1. K2CdPbO4 (space group P2/m), neutral interstitial hydrogen atom (H_i), supercell size: 32 atoms, reference: pure elements: GGA-PBEsol defect formation energy -0.24 eV
2. Cs2PtF6(11-20) surface (space group P-3m1), 12.4 Å thick film: HSE06 surface energy 0.26 J/m2
3. Ti6Ga2O (space group Fm-3m), neutral oxygen interstitial (O_i), supercell of 36 atoms: r²SCAN largest shift of a host atom 0.226 Å
4. FeAl (space group Imma): r²SCAN density of states within about 0.2 eV of the Fermi level 0.550 states/eV per atom, mean Fermi velocity 3.984 10⁵ m/s, spin polarisation near the Fermi level -52.25 %, largest spin moment on one atom 2.416 μB; vs experiment: FeAl (Pm-3m): ordered moment 0 μB (for Fe)
5. SrSnS2(010) surface (space group P21/m), 4.1 Å thick film: HSE06 ionization energy 4.85 eV
6. InCu3Ga4O8 (space group Pmm2), zinc substituting for gallium (Zn_Ga) (site 1 of 2), 1/8 substitution: r²SCAN lattice constant a 2.986 Å, lattice constant b 11.79 Å, lattice constant c 5.198 Å, mean distance from the doped site to its 6 nearest neighbours 2.083 Å, change in volume per atom 0.626 %
7. Rb4PbBr6 (space group R-3c), selenium substituting for bromine (Se_Br), with 4.17% selenium: GGA-PBEsol net spin moment of the cell 1 μB, largest spin moment on one atom 0.334 μB
8. BSi2P (space group I-42d): GGA-PBEsol energy of formation -0.18 eV/atom